Calculated properties

Task: estimate the GGA-PBEsol result for a sheet of FeGaO2Br2 (on the lattice of FeGaO2Cl2) (remark: doubtful).
Answer: electron affinity 5.75 eV

In experiments on unstrained Te (P3221), the highest zone-centre phonon is 142 cm⁻¹ (Raman).
Q: What does r²SCAN+D3(BJ) give for trigonal tellurium (P3_121) (under biaxial strain of -1.6% in the (0001) plane) (remark: without LO-TO splitting)?
A: The top optical phonon is 135 cm-1.

Task: estimate the MACE-MPA-0 (machine-learned potential) result for PtIrNi2Si4 (Pm).
Answer: shear modulus (Hill average) 81.39 GPa and Young's modulus (Hill average) 211.7 GPa

Q: What does rVV10 give for NbMoSe3Te (P3m1)?
A: The energy of formation is -0.54 eV/atom.